First-principles data

Co4Cr5V (space group P4/mmm) was studied in PET-OMat-S (machine-learned potential), where its shear modulus (VRH average) equals 84.31 GPa, its Young's modulus (Voigt–Reuss–Hill average) equals 216.6 GPa, its elastic stiffness c11 equals 241.7 GPa, its elastic stiffness c12 equals 118.6 GPa, its elastic stiffness c13 equals 136.0 GPa and its elastic stiffness c33 equals 246.6 GPa.

Rh3Al4 (space group Cm) was studied in MACE-MPA-0 (machine-learned potential), where its shear modulus (VRH average) equals 48.94 GPa, its Young's modulus (Voigt–Reuss–Hill average) equals 126.5 GPa, its ν_H equals 0.292, its isotropic aggregate V_P equals 5.037 km/s, its polycrystalline transverse sound velocity equals 2.730 km/s and its elastic-constant Debye temperature T_D equals 367.3 K.

Ag3Fe (space group Pmm2) was studied in PET-OMat-S (machine-learned potential), where its shear modulus (VRH average) equals 33.20 GPa, its Young's modulus (Voigt–Reuss–Hill average) equals 89.43 GPa, its ν_H equals 0.347, its isotropic aggregate V_P equals 3.857 km/s, its polycrystalline transverse sound velocity equals 1.867 km/s and its elastic-constant Debye temperature T_D equals 245.2 K.

Within EAM (force field), fcc Ti is found to have a shear modulus (VRH average) of 34.03 GPa, a Young's modulus (Voigt–Reuss–Hill average) of 91.54 GPa, an elastic stiffness c11 of 119.9 GPa, an elastic stiffness c12 of 87.83 GPa and an elastic stiffness c44 of 55.99 GPa. In experiments on Ti (P63/mmc), the shear modulus is 43.4 GPa (single crystal, Hill average of measured single-crystal constants) and the Young's modulus is 120 GPa (polycrystal, 99.4 wt.% purity).

Within PBEsol, VFe2Al (space group Fm-3m) is found to have a shear modulus (VRH average) of 148.2 GPa, a Young's modulus (Voigt–Reuss–Hill average) of 368.6 GPa, an elastic stiffness c11 of 444.4 GPa, an elastic stiffness c12 of 136.6 GPa, an elastic stiffness c44 of 144.6 GPa and a ν_H of 0.243.

Within PET-OMat-S (machine-learned potential), C11b WSi2 is found to have a shear modulus (VRH average) of 160.2 GPa, a Young's modulus (Voigt–Reuss–Hill average) of 385.4 GPa and a relative energy E_rel (reference: P6222 structure) of -66.77 meV per atom. Experimentally, WSi2 (I4/mmm) has a shear modulus of 204 GPa and a Young's modulus of 468 GPa.

Within PBEsol, KZn4As3 (space group P4/mmm) is found to have a shear modulus (VRH average) of 16.97 GPa, a Young's modulus (Voigt–Reuss–Hill average) of 44.09 GPa, an elastic stiffness c11 of 95.60 GPa, an elastic stiffness c12 of 15.75 GPa, an elastic stiffness c13 of 18.04 GPa and an elastic stiffness c33 of 48.50 GPa.

W3Ta2ZrC6 (space group Cm) was studied in PET-OMat-S (machine-learned potential), where its shear modulus (VRH average) equals 171.4 GPa and its Young's modulus (Voigt–Reuss–Hill average) equals 433.6 GPa.

Within MACE-MPA-0 (machine-learned potential), PdNi2Co (space group P3m1) is found to have a shear modulus (VRH average) of 81.26 GPa, a Young's modulus (Voigt–Reuss–Hill average) of 213.9 GPa, an elastic stiffness c11 of 325.4 GPa, an elastic stiffness c12 of 162.8 GPa, an elastic stiffness c13 of 112.3 GPa and an elastic stiffness c33 of 324.9 GPa.

Li3As (space group P63/mmc) (on the lattice of Li3Sb) was studied in LDA, where its shear modulus (VRH average) equals 16.66 GPa, its Young's modulus (Voigt–Reuss–Hill average) equals 37.63 GPa, its elastic stiffness c11 equals 41.30 GPa, its elastic stiffness c12 equals 11.87 GPa and its elastic stiffness c13 equals -2.25 GPa.

Within SevenNet-0 (machine-learned potential), Ge6STe5 (space group P1) is found to have a shear modulus (VRH average) of 12.23 GPa, a Young's modulus (Voigt–Reuss–Hill average) of 30.71 GPa, a ν_H of 0.256, an isotropic aggregate V_P of 2.614 km/s, a polycrystalline transverse sound velocity of 1.498 km/s and an elastic-constant Debye temperature T_D of 163.0 K.

GaInS2 (space group P-6m2) was studied in MACE-MPA-0+D3(BJ) (machine-learned potential), where its shear modulus (VRH average) equals 22.23 GPa, its Young's modulus (Voigt–Reuss–Hill average) equals 55.58 GPa, its elastic stiffness c11 equals 87.47 GPa, its elastic stiffness c12 equals 30.80 GPa, its elastic stiffness c13 equals 8.24 GPa and its elastic stiffness c33 equals 70.61 GPa.